Calculated properties

When Ca3Fe2N4 (Imm2, No. 44) is calculated with r²SCAN, the modulus of elasticity in shear is 31.7 GPa, the Young modulus is 83.7 GPa, the Poisson ratio (ν) is 0.32, the density is 3.27 g/cc, the bulk modulus is 70.9 GPa and the elastic anisotropy (universal index) is 0.75. We ran r2SCAN+rVV10 on tunisite (NaCa2Al4(CO3)4(OH)8Cl) and found that its modulus of the calcium nuclear quadrupole coupling e²Qq/h is 5.18 MHz, its position of the highest-frequency peak in the calcium NQR spectrum is 0.996 MHz, its zz component of the Al electric-field-gradient tensor in its principal axis system is 1.72 ×10²¹ V/m², its electric field gradient asymmetry η at the aluminum nucleus is 0.28, its modulus of the aluminum nuclear quadrupole coupling e²Qq/h is 6.10 MHz and its position of the highest-frequency peak in the aluminum NQR spectrum is 1.80 MHz. When LiNdTi2O6 (Pmc21, No. 26) is calculated with r²SCAN, the electron DOS mass mde is 7.3 mₑ, the effective conduction band density of states (300 K) is 4.9e+20 cm⁻³, the energy separation between the two lowest conduction bands is 0.00 eV, the effective hole mass is 5.0 mₑ, the mh* (DOS) is 8.6 mₑ and the effective density of states for holes at T = 300 K is 6.4e+20 cm⁻³. We ran r²SCAN on RhIr2Te6 (C2/m, No. 12) and found that its closest Ir–Te contact distance is 2.62 Å and its closest Rh–Te contact distance is 2.67 Å. We ran r²SCAN on EuAlF5 (Immm, No. 71) and found that its formation energy is -3.9 eV atom⁻¹. We ran r²SCAN on Ba5Pd2Ag (I4/mcm) and found that its formation energy is -0.4 eV atom⁻¹. When LaZn2GeN (Cmcm, No. 63) is calculated with r²SCAN (remark: metallic, and in good metals electrons carry most of the heat), the Pugh's ratio B/G is 2.09, the longitudinal sound velocity is 4.86 km s⁻¹, the shear wave velocity is 2.63 km s⁻¹, the average elastic wave velocity vm is 2.93 km s⁻¹, the Debye characteristic temperature is 341 K and the minimal lattice thermal conductivity (k_min) is 0.86 W m⁻¹ K⁻¹. We ran r²SCAN on TiNbSi2As2 (P4mm) and found that its Ti 3d orbital occupancy per atom is 3.0, its barycentre of the filled part of the Ti 3d band referenced to the Fermi energy is -1.98 eV, its Nb 4d orbital occupancy per atom is 4.4, its barycentre of the filled part of the Nb 4d band referenced to the Fermi energy is -2.84 eV, its Si 3p orbital occupancy per atom is 2.8 and its As 4s orbital occupancy per atom is 1.6. We ran r²SCAN on Mg3In13 (P4/mmm) and found that its imaginary dielectric function ε2 (interband only) at 0.5 eV is 202, its imaginary dielectric function ε2 (interband only) at 0.75 eV is 143, its imaginary dielectric function ε2 (interband only) at 1 eV is 104, its imaginary dielectric function ε2 (interband only) at 1.25 eV is 57, its imaginary dielectric function ε2 (interband only) at 1.5 eV is 30 and its imaginary dielectric function ε2 (interband only) at 2 eV is 12. When CsDyCdSe3 (Cmcm, No. 63) is calculated with r2SCAN+rVV10, the electron band mass is 0.56 mₑ. We ran r²SCAN on VMnB4 (I-4m2, No. 119) and found that its V 3d PDOS at EF (states/eV/V atom) is 1.08, its Mn 3d PDOS at EF (states/eV/Mn atom) is 0.67 and its B 2p PDOS at EF (states/eV/B atom) is 0.12. We ran r²SCAN on Mo2Be3B2 (C2/m, No. 12) and found that its zz component of the Mo electric-field-gradient tensor in its principal axis system is -8.37 ×10²¹ V/m², its electric field gradient asymmetry η at the molybdenum nucleus is 0.23, its modulus of the molybdenum nuclear quadrupole coupling e²Qq/h is 4.45 MHz, its position of the highest-frequency peak in the molybdenum NQR spectrum is 1.32 MHz, its zz component of the B electric-field-gradient tensor in its principal axis system is -0.33 ×10²¹ V/m² and its electric field gradient asymmetry η at the boron nucleus is 0.94. When SrY2Ag2Al7 (R-3m, No. 166) is calculated with r²SCAN, the imaginary dielectric function ε2 (interband only) at 0.5 eV is 43, the imaginary dielectric function ε2 (interband only) at 0.75 eV is 34, the imaginary dielectric function ε2 (interband only) at 1 eV is 26, the imaginary dielectric function ε2 (interband only) at 1.25 eV is 27, the imaginary dielectric function ε2 (interband only) at 1.5 eV is 26 and the imaginary dielectric function ε2 (interband only) at 2 eV is 26. We ran r2SCAN+U on LaY3Ti4O12 (Pm, No. 6) and found that its mean Bader atomic volume of lanthanum is 17.1 Å3, its mean Bader atomic volume of yttrium is 12.3 Å3, its mean Bader atomic volume of titanium is 7.8 Å3 and its mean Bader atomic volume of oxygen is 12.7 Å3. When Ag2Cu3Cl8 (C2/m, No. 12) is calculated with r2SCAN+U, the E_above_hull is 27 meV atom⁻¹ and the density is 3.93 g/cc. We ran r²SCAN on Y2BC2 (I4/mmm, No. 139) and found that its formation energy is -0.6 eV atom⁻¹. We ran HSE06 on shandite-type Pd3Pb2Se2 and found that its calculated band gap with SOC is 0.00 eV. We ran r²SCAN on HfPd6Sb (P4/mmm, No. 123) and found that its optical reflectivity R at 450 nm is 60 %, its optical reflectivity R at 550 nm is 56 %, its optical reflectivity R at 633 nm is 54 % and its optical reflectivity R at 650 nm is 55 %. When HfTiCBr2 (P3m1, No. 156) is calculated with r2SCAN+rVV10, the calculated energy band gap is 0.0 eV. We ran r²SCAN on Np3Se4 (I-43d, No. 220) and found that its cell volume per atom is 25 Å³ per atom. When it is measured, the volume is 24.56 Å³/atom (diffraction). When Mn2Pt4Cu3 (C2/m, No. 12) is calculated with r²SCAN, the Mn-projected spin moment magnitude from a calculation with spin-orbit coupling is 3.96 μ_B. When NdMnGeH (P4/nmm, No. 129) is calculated with r²SCAN, the bulk modulus K is 79 GPa. When Y4Co3C5 (C2/m, No. 12) is calculated with r²SCAN, the g(EF) is 0.33 per eV per atom. We ran r²SCAN on FeAlAm3S7 (P63, No. 173) and found that its bulk resistivity times mean free path along the axis where the product is largest is 120 ×10⁻¹⁶ Ω m² and its spin polarization of the current is 100 %. When marcasite-type osmium diphosphide is calculated with r²SCAN, the C11 is 451 GPa, the C12 is 134 GPa, the C13 is 143 GPa, the C22 is 575 GPa, the C23 is 50.8 GPa and the C33 is 364 GPa. When KCa2PuO6 (R3) is calculated with r2SCAN shifted to the HSE06 gap, the zero-frequency electronic refractive index is 1.99, the high-frequency dielectric constant is 3.98, the refractive index at 589 nm is 2.08, the static electronic birefringence is 0.025, the birefringence at 589 nm is 0.027 and the Abbe no. is 14. We ran r2SCAN+rVV10 on C7H8OS2 (Pca21, No. 29) and found that its electron effective mass along [001] is 2.2 mₑ, its b-axis electron effective mass is 13 mₑ and its electron effective mass along the a axis is 41 mₑ. We ran r²SCAN on FePt3Al (C2/c) and found that its C46 is -18.4 GPa. We ran r²SCAN on Sc8Ge3SeS4 (R-3m, No. 166) and found that its Se 4p orbital occupancy per atom is 4.7, its barycentre of the filled part of the Se 4p band referenced to the Fermi energy is -4.85 eV, its S 3p orbital occupancy per atom is 4.8 and its barycentre of the filled part of the S 3p band referenced to the Fermi energy is -5.11 eV. When YAm3N4 (Cmmm, No. 65) is calculated with r²SCAN, the formation energy is -1.4 eV atom⁻¹. When SrCoGa5 (P4/mmm) is calculated with r²SCAN, the modulus of the cobalt nuclear quadrupole coupling e²Qq/h is 19.2 MHz and the position of the highest-frequency peak in the cobalt NQR spectrum is 4.11 MHz. We ran r2SCAN+rVV10 shifted to the HSE06 gap on La2SnI8 (C2/m, No. 12) and found that its refractive index at 589 nm at 36° to the c axis is 2.37, its refractive index nb at 589 nm is 2.57 and its refractive index at 589 nm for light polarized at 40° to a is 2.65.